HfO2 (P42/nmc)
functional: PBEsol
remark: without LO-TO splitting
highest phonon wavenumber at q = 0 (without LO–TO splitting): 674 cm⁻¹
measured: HfO2 (P21/c): highest zone-centre phonon = 773 cm⁻¹ (Raman scattering)

tantalum(V) oxide (Ta2O5) (Cmmm), -2% [010] uniaxial strain
functional: LDA
remark: without LO-TO splitting
highest phonon wavenumber at q = 0 (without LO–TO splitting): 935 cm⁻¹

BaAl4 (I4/mmm), +3% (001) biaxial strain
functional: PBE
remark: without LO-TO splitting
highest phonon wavenumber at q = 0 (without LO–TO splitting): 305 cm⁻¹

In5GaNAs5 (P3m1)
functional: GFN1-xTB (tight binding)
remark: without LO-TO splitting
highest phonon wavenumber at q = 0 (without LO–TO splitting): 437 cm⁻¹